Simulation summary

AuF2 in Cmce by LDA (remark: doubtful: a missing or small moment may come from starting with too little spin, or none) → N(E) within ~0.2 eV of EF 0.481 states/eV per atom
TaW5Mo in Fmm2, (001) biaxial strain, ε = -3% by r2SCAN → N(E) within ~0.2 eV of EF 0.402 states/eV per atom, direction-averaged in-plane stress σip (positive for tension) -17.40 GPa
MgPt4Ni2Pd2 in Imm2 by r2SCAN+rVV10 → N(E) within ~0.2 eV of EF 0.663 states/eV per atom, spin polarization around the Fermi energy -30.40 %, highest spin magnetic moment among all atomic sites 1.026 μ_B
Ag7Cu in I4/mmm by PBEsol (remark: doubtful) → N(E) within ~0.2 eV of EF 0.242 states/eV per atom
Ta5Sb in Cmmm by r2SCAN → N(E) within ~0.2 eV of EF 0.660 states/eV per atom, relative energy vs. the P2/m polymorph 1.98 meV/atom
Au2AgIn2Sn in R3m, -3.6% biaxial strain in the (0001) plane by r2SCAN → N(E) within ~0.2 eV of EF 0.316 states/eV per atom, direction-averaged in-plane stress σip (positive for tension) -2.810 GPa
Sn4CSi3 in Amm2, +1% biaxial strain in the (001) plane, other dimensions held by LDA → N(E) within ~0.2 eV of EF 0.108 states/eV per atom
YNi2B2 in Fddd, uniaxial strain ε = -2% along [001] by r2SCAN → N(E) within ~0.2 eV of EF 0.463 states/eV per atom, strain energy 1.777 meV/atom, uniaxial stress σ (positive in tension) -2.556 GPa
TaIr in P4/nmm by HSEsol → N(E) within ~0.2 eV of EF 0.633 states/eV per atom, average Fermi velocity 5.449 10⁵ m/s
Cs2NaZnF6 in Fm-3m, biaxially strained by +1% in the (111) plane, cell otherwise fixed by r2SCAN+SOC (remark: doubtful: the average over energy may be far from the value at the Fermi level itself, and can even change the other way) → N(E) within ~0.2 eV of EF 0.924 states/eV per atom
UGe2 in Cmmm, (100) biaxial strain, ε = +3% by SOGGA11 → N(E) within ~0.2 eV of EF 1.713 states/eV per atom, spin polarization around the Fermi energy 58.04 %, highest spin magnetic moment among all atomic sites 1.537 μ_B [measured: unstrained UGe2 (orthorhombic, Cmmm): ordered moment = 1.4 μB (for U, quoted from earlier experiment)]
TiFe3Al2 in P4/mmm, (001) biaxial strain, ε = -1.2% by PBEsol → N(E) within ~0.2 eV of EF 0.979 states/eV per atom, spin polarization around the Fermi energy -50.24 %, highest spin magnetic moment among all atomic sites 0.933 μ_B, E_MCA (positive: easy axis, negative: easy plane) 0.005 meV/atom, magneto-crystalline anisotropy energy (MAE) per volume (positive values favour an easy axis) 0.066 MJ/m³, mL (most magnetic element) 0.029 μ_B
CuInSn in P4mm, external pressure of 4 GPa by LDA → N(E) within ~0.2 eV of EF 0.403 states/eV per atom
beta-Sn, uniaxial strain ε = -1.2% along [001] by PBEsol+D3 → N(E) within ~0.2 eV of EF 0.481 states/eV per atom, average Fermi velocity 12.74 10⁵ m/s
Hf2Ni3CuAl2 in P3m1, external pressure of 6 GPa by OFR2 → N(E) within ~0.2 eV of EF 0.397 states/eV per atom
Y2Re2CSi2 in C2/m by vdW-DF3-opt2 → N(E) within ~0.2 eV of EF 0.551 states/eV per atom
TiPdHg2 in P4/mmm by r2SCAN+SOC (remark: not the ground state) → N(E) within ~0.2 eV of EF 0.807 states/eV per atom, highest spin magnetic moment among all atomic sites 1.328 μ_B, maximum absolute local orbital moment 0.016 μ_B
fluorite-type FeSi2, biaxially strained by +1.5% in the (111) plane, cell otherwise fixed by MS-B86bl → N(E) within ~0.2 eV of EF 0.899 states/eV per atom, average Fermi velocity 4.000 10⁵ m/s, strain energy 6.933 meV/atom, direction-averaged in-plane stress σip (positive for tension) 5.575 GPa
In2AlAs2Sb in P-3m1 by PBEsol → N(E) within ~0.2 eV of EF 0.461 states/eV per atom
Lu2BiO2 in I4/mmm, external pressure of 2.5 GPa by HSE06 → N(E) within ~0.2 eV of EF 0.084 states/eV per atom
Sr2PdLiAs2 in P-6m2, uniaxial [010] strain of +1%, laterally clamped by PBEsol → N(E) within ~0.2 eV of EF 0.591 states/eV per atom, strain energy 0.859 meV/atom, uniaxial stress σ (positive in tension) 1.193 GPa
FeIr4AgGa2 in P4/mmm by r2SCAN → N(E) within ~0.2 eV of EF 0.441 states/eV per atom, spin polarization around the Fermi energy -11.55 %, highest spin magnetic moment among all atomic sites 3.347 μ_B
ZrHfSnTe6 in P3m1 by BEEF-vdW → N(E) within ~0.2 eV of EF 0.296 states/eV per atom, Hill-averaged shear modulus GH 10.76 GPa, E_Hill 26.67 GPa, C11 58.99 GPa, C12 17.51 GPa, C13 4.60 GPa
AuAg2Bi4 in C2/m, on the lattice of AuAg2Sn4 by HSE12s → N(E) within ~0.2 eV of EF 0.311 states/eV per atom